Computed values

formula	space group	theory	remark	theoretical band gap [eV]	lab value
Mg₂AtBr₃	No. 164	HSE06	-	4.5	-
Rb₆HgS₄	No. 186	r2SCAN+rVV10	-	1.9	-
K₂NaAgF₆	No. 225	HSE06	-	2.9	-
AgInI2	C2/m	r2SCAN+rVV10	-	1.9	-
Ba₆RhI₃Br₂	No. 12	HSE06	-	0.0	-
MgNi₃Rh₃P₄	No. 187	r2SCAN	-	0.0	-
Rb₄Ac₃PuS₈	No. 166	HSE06	-	2.8	-
HfAu₄	No. 87	HSE06	-	0.0	-
BaGaAlH2	P3m1	HSE06	-	0.0	-
NaBiSn₂Br₈	No. 10	HSE06	-	2.5	-
Ca₂PaS₄	No. 55	r2SCAN	-	0.7	-
CuTiF6	C2/c	r2SCAN	-	1.2	-
CoMnS₂	No. 115	HSE06	-	1.3	-
Na3CeSm2S6	C2/m	HSE06	4f levels left out	2.8	-
Gd₃Lu₁₃O₂₄	No. 5	HSE06	-	5.2	-
Pb3MgNb2O9	Cm	HSE06	-	3.4	Pb3MgNb2O9 (alloy, Pm-3m): band gap 3.41 eV (spectroscopic ellipsometry)